DFT results

Within LDA, HfTaAg in P4/nmm is found to have a volume of 17.7 Å³ per atom.

AlB4N5 in I-4m2, tetragonal was studied in PBEsol, where its volume equals 6.7 Å³ per atom.

Within PET-OMAD-S (machine-learned potential), TiZnN2 in I-42d, tetragonal is found to have a volume of 11.8 Å³ per atom.

Within LDA, GaCaSr2N3 in P4/mmm, tetragonal is found to have a volume of 17.3 Å³ per atom.

NbSnBa2O6 in Fm-3m, cubic was studied in vdW-DF-cx, where its volume equals 15.1 Å³ per atom.

Within SevenNet-l3i5 (machine-learned potential), LaHg3Al in I4mm (-1% biaxial strain in the (001) plane) is found to have a volume of 24.9 Å³ per atom.

Within PBEsol, Cd2Mg3Sr in P6/mmm, hexagonal is found to have a volume of 25.5 Å³ per atom.

Within r2SCAN+D3(BJ), SnZrS2Te2 in P3m1, trigonal (under uniaxial strain of +0.75% in the [11-20] direction) is found to have a volume of 27.4 Å³ per atom.

Within r2SCAN, ZnIr2Ba2 in R-3m, rhombohedral is found to have a volume of 33.5 Å³ per atom.

AuAg2 in Immm was studied in EAM (force field), where its volume equals 16.8 Å³ per atom.

Within r2SCAN, NiAs-type MgTe is found to have a volume of 26.3 Å³ per atom. In the lab, MgTe (P63mc) shows a volume of 32.42 Å³/atom (diffraction).

ReNa3O4 in I-42m, tetragonal was studied in r2SCAN, where its volume equals 14.0 Å³ per atom.

Within PBEsol, MoKCs2Cl6 in Fm-3m, cubic is found to have a volume of 30.7 Å³ per atom.

Al4As3Sb in Pmm2 (at 3 GPa) was studied in PBEsol, where its volume equals 23.4 Å³ per atom.

TiTeHI in R3m, rhombohedral was studied in PET-OMat-S+D3(BJ) (machine-learned potential), where its volume equals 19.9 Å³ per atom.

Au2Mo in Fd-3m, cubic was studied in PET-OMat-S (machine-learned potential), where its volume equals 18.0 Å³ per atom.

CoGe2 in Fm-3m was studied in MACE-MPA-0 (machine-learned potential), where its volume equals 15.1 Å³ per atom.

TiNbO4 in I-4m2 (-1% uniaxial strain along [001]) was studied in r2SCAN, where its volume equals 12.3 Å³ per atom.

Within PET-MAD-S 1.6 (machine-learned potential), ZnHg2STe2 in Cm, monoclinic is found to have a volume of 29.6 Å³ per atom.

Within LDA, PbAt2 in P63mc, hexagonal (under uniaxial strain of -1.2% in the [11-20] direction) is found to have a volume of 41.4 Å³ per atom.

Within r2SCAN, BaTiNb2O8 in P-3m1 (-3% uniaxial strain along [11-20]) is found to have a volume of 16.8 Å³ per atom.

CdO in F-43m (at 3 GPa) was studied in WC, where its volume equals 15.7 Å³ per atom. When CdO (Fm-3m) at ambient pressure is measured, the volume is 12.95 Å³/atom (diffraction).

Hg2CdSe2Te in Imm2, orthorhombic was studied in PBEsol, where its volume equals 30.5 Å³ per atom.

Within HISS, PbSb2O6-type MnSb2O6 is found to have a volume of 12.0 Å³ per atom. Measurements on it find a volume of 12.16 Å³/atom (298 K, diffraction).

Within r2SCAN+D4, Ba4O3F2 in C2/m, monoclinic is found to have a volume of 23.3 Å³ per atom.

Within LDA, GaLiO2 in I-42d, tetragonal is found to have a volume of 10.8 Å³ per atom. Experiment gives GaLiO2 (Pna21) a volume of 10.75 Å³/atom (diffraction).

Within LDA, Sn2GeSi in R3m is found to have a volume of 26.6 Å³ per atom.

Within r2SCAN+rVV10, SnMoW in I4/mmm, tetragonal (4.5 GPa) is found to have a volume of 18.1 Å³ per atom.

Within PET-OMat-S (machine-learned potential), Zn5CdS4Se2 in P3m1, trigonal (0.5 GPa) is found to have a volume of 22.1 Å³ per atom.

Within rev-vdW-DF2, Al5GaSb6 in C222, orthorhombic is found to have a volume of 30.1 Å³ per atom.

infinite-layer CuSrO2 (+0.8% biaxial strain parallel to (001)) was studied in LDA, where its volume equals 12.6 Å³ per atom.

Cu2YAs2 in P-3m1, trigonal was studied in LAK, where its volume equals 19.3 Å³ per atom.